DFT results

zinc monoselenide (space group #129) / LDA / volume: 20.9 Å³ per atom [measured: ZnSe (F-43m): volume 22.76 Å³/atom (diffraction)]
moly disulfide, nanosheet / PBE / valence band maximum below the vacuum level: 5.89 eV
Ge3Si5 (space group #156), neutral missing Ge atom (v_Ge) (site 1 of 3), cell size N_atoms = 32 / GFN1-xTB (tight binding) / computed occupied-unoccupied gap: 0.000 eV
FeCo2, (001) film, about 8 Å thick ({0001} on the underlying hexagonal axes), with Mn for the outermost Fe / optB88-vdW / work function φ: 4.69 eV
manganese thiophosphate, neutral missing P atom (v_P) in a sheet, cell size N_atoms = 30 / PBE (remark: not the ground state; doubtful: the moment doesn't fit the electron count, so bands are partly filled on this k-mesh) / cell spin magnetic moment: 24.5 Bohr magnetons / highest spin moment of any atom: 3.715 Bohr magnetons
Cr2AsSb (space group Pmn21), (100) surface, 7.3 Å film / PBEsol / surface energy: 1.33 J/m²
Al5As4P (010) surface (space group #8), d_slab = 8.0 Å / PBEsol / computed bandgap energy: 1.09 eV
CGe6Si7 (space group #160), neutral missing Si atom (v_Si) (site 3 of 7), cell size N_atoms = 42 / GFN1-xTB (tight binding) / D(E) averaged from about 0.4 eV below to about 0.4 eV above EF: 0.313 states/eV per atom
ditantalum pentoxide (010) surface (space group #65), d_slab = 13.0 Å / PBEsol / surface energy: 0.75 J/m²
Si6Ta2Ti (space group #21) / PET-MAD-S 1.6 (machine-learned potential) / frequency of the lowest Γ-point optical mode (negative values denote imaginary frequencies): 128.2 cm^-1
GePdPt (space group #6), Pd-site Zn (Zn_Pd) (site 1 of 3), 11.1% Zn substitution / r²SCAN / D(E) averaged from about 0.4 eV below to about 0.4 eV above EF: 0.187 states/eV per atom
SnGeSe2 (space group P21/m) / LDA (remark: doubtful: the k-points may have missed a band edge, or a crossing of bands) / computed bandgap energy: 0.49 eV